Calculated properties

At the GLLB-SC level, hexagonal tin(II) oxide (No. 186) shows a calculated direct gap Eg,dir of 2.675 eV. When SnO (P4/nmm) is measured, the smallest direct gap is 2.27 eV.

At the r2SCAN+D4 level, triclinic C8H10ClN3O (No. 2) (at 0.5 GPa) shows a calculated direct gap Eg,dir of 3.020 eV.

According to DD-r2SCANH, NaAlTe2 (P-3m1) has a calculated direct gap Eg,dir of 2.065 eV.

At the evGW0@r2SCAN level, coesite (silicon(IV) oxide) ((100) biaxial strain, ε = -1%) shows a calculated direct gap Eg,dir of 9.579 eV and a median of the optical transition energies of 17.40 eV. When unstrained SiO2 (P42/mnm) is measured, the optical gap is 8.75 eV (single crystal, 290 K, optical absorption threshold).

According to DD-r2SCANH, cubic Ba1 Hg1 K1 Sb1 (No. 215) has a calculated direct gap Eg,dir of 1.508 eV.

According to GW (G0W0 from PBE), HfSnO4 (P-4m2) has a calculated direct gap Eg,dir of 3.391 eV.

At the evGW@r2SCAN level, cubic caesium bromide (No. 221) (in the TlBr lattice) shows a calculated direct gap Eg,dir of 7.687 eV. When unstrained CsBr (CsCl type, Pm-3m) is measured, the band gap is 7.3 eV (mostly low-temperature values).

According to HSE06+D3, trigonal ordered Ga0.75Al0.25Se0.625S0.375 (No. 156) ((0001) biaxial strain, ε∥ = +3%, ε⊥ = 0) has a calculated direct gap Eg,dir of 1.776 eV, a mh* (harmonic average over directions) of 0.801 m0, an E_strained − E_unstrained of 16.28 meV atom⁻¹ and an average in-plane stress (σxx + σyy)/2 (tensile > 0) of 3.500 GPa.